- rhombohedral Pb3CdSnTe5 (space group R3m), (0001)-plane biaxial strain: +1.6%: DFT (r2SCAN) lattice constant a 4.607 Å, lattice parameter c 54.58 Å, theoretical density 7.404 g/cm3, ⟨dNN⟩ 3.199 Å, shortest Cd–X distance (X in the first shell) 3.111 Å, longest Cd bond length in the first coordination shell 3.113 Å
- rhombohedral Sc3InAlN5 (space group R3m): DFT (r2SCAN) lattice constant a 3.162 Å, lattice parameter c 38.36 Å, theoretical density 5.199 g/cm3, ⟨dNN⟩ 2.210 Å
- orthorhombic Ni2AgRu4 (space group Imm2): DFT-PBEsol lattice constant a 2.675 Å, length of lattice vector b 3.644 Å, lattice parameter c 18.72 Å, theoretical density 11.46 g/cm3, ⟨dNN⟩ 2.553 Å
- orthorhombic YMnFeSi2 (space group F222), ordered, space group I-4m2: DFT-PBEsol lattice constant a 5.440 Å, length of lattice vector b 5.441 Å, lattice parameter c 10.04 Å, theoretical density 5.719 g/cm3, ⟨dNN⟩ 2.443 Å
- triclinic C15Bi2O15W3 (space group P-1), pressurized to 2 GPa: r²SCAN+rVV10 lattice constant a 6.530 Å, length of lattice vector b 10.32 Å, lattice parameter c 16.29 Å, theoretical density 4.421 g/cm3, ⟨dNN⟩ 1.316 Å, shortest O–X distance (X in the first shell) 1.142 Å; vs experiment: C15Bi2O15W3 (P-1): a = 6.927, b = 10.853, c = 17.25 Å (X-ray diffraction, on the paper's own axes)
- trigonal AlB2N2P (space group P3m1), pressurized to 4 GPa: hybrid DFT (HSE06) lattice constant a 2.944 Å, lattice parameter c 14.72 Å, theoretical density 3.233 g/cm3, ⟨dNN⟩ 1.694 Å, shortest B–X distance (X in the first shell) 1.515 Å, longest B bond length in the first coordination shell 1.953 Å
- monoclinic AuCl3 (space group P21/c), pressurized to 1.5 GPa: r²SCAN+D3(BJ) lattice constant a 6.234 Å, length of lattice vector b 10.72 Å, lattice parameter c 6.075 Å, theoretical density 5.298 g/cm3, ⟨dNN⟩ 2.282 Å, shortest Cl–X distance (X in the first shell) 2.258 Å; vs experiment: AuCl3 (P21/c): a = 6.57, b = 11.04, c = 6.44 Å (X-ray cell quoted from Acta Cryst. 11, on the paper's own axes); AuCl3 (P21/c) at ambient pressure: density = 4.7 g/cm³
- orthorhombic CrMoPt2Ni12 (space group Cmmm): DFT-PBEsol lattice constant a 7.027 Å, length of lattice vector b 10.08 Å, lattice parameter c 5.127 Å, theoretical density 11.37 g/cm3, ⟨dNN⟩ 2.465 Å, shortest Cr–X distance (X in the first shell) 2.480 Å
- tetragonal La2Sb (space group I4/mmm): DFT (r2SCAN) lattice constant a 4.654 Å, lattice parameter c 18.30 Å, theoretical density 6.696 g/cm3, ⟨dNN⟩ 3.327 Å; vs experiment: a = 4.626, c = 18.06 Å (powder, 298 K, X-ray diffraction), density = 6.87 g/cm³ (298 K, X-ray density)
- monoclinic TaNbN (space group Cm), (001)-plane biaxial strain: +0.75%: DFT (r2SCAN) lattice constant a 5.339 Å, length of lattice vector b 9.250 Å, lattice parameter c 4.926 Å, theoretical density 11.79 g/cm3, ⟨dNN⟩ 2.158 Å, shortest Ta–X distance (X in the first shell) 2.145 Å
- C28H16S2 (space group P21/c), at 4.5 GPa: r²SCAN+D3(BJ) lattice constant a 11.81 Å, length of lattice vector b 4.397 Å, lattice parameter c 15.45 Å, theoretical density 1.813 g/cm3, ⟨dNN⟩ 1.188 Å, shortest S–X distance (X in the first shell) 1.732 Å; vs experiment: C28H16S2 (P21/c): a = 12.339, b = 4.748, c = 16.949 Å (single crystal, 113 K, single-crystal X-ray diffraction, on the paper's own axes)
- pyrite-type PtP2: DFT (r2SCAN) lattice constant a 5.722 Å, theoretical density 9.111 g/cm3, ⟨dNN⟩ 2.252 Å; vs experiment: a = 5.69 Å (C2 (pyrite type), diffraction), density = 9.245 g/cm³ (x-ray)
- MgLaScO4 (space group Aem2): DFT (r2SCAN) lattice constant a 5.494 Å, length of lattice vector b 5.448 Å, lattice parameter c 11.79 Å, theoretical density 5.120 g/cm3, ⟨dNN⟩ 2.023 Å
- InNbS3 (space group P21/m), -1% biaxial strain in the (100) plane: r²SCAN+D3(BJ) lattice constant a 7.728 Å, length of lattice vector b 3.319 Å, lattice parameter c 8.021 Å, theoretical density 5.234 g/cm3, ⟨dNN⟩ 2.610 Å, shortest Nb–X distance (X in the first shell) 2.524 Å
- BaPbPCl (space group Pmm2): r²SCAN+rVV10 lattice constant a 4.314 Å, length of lattice vector b 6.224 Å, lattice parameter c 4.672 Å, theoretical density 5.440 g/cm3, ⟨dNN⟩ 2.938 Å
- orthorhombic Ti2Ag (space group Cmmm): DFT-PBEsol lattice constant a 3.970 Å, length of lattice vector b 12.03 Å, lattice parameter c 4.135 Å, theoretical density 6.851 g/cm3, ⟨dNN⟩ 2.811 Å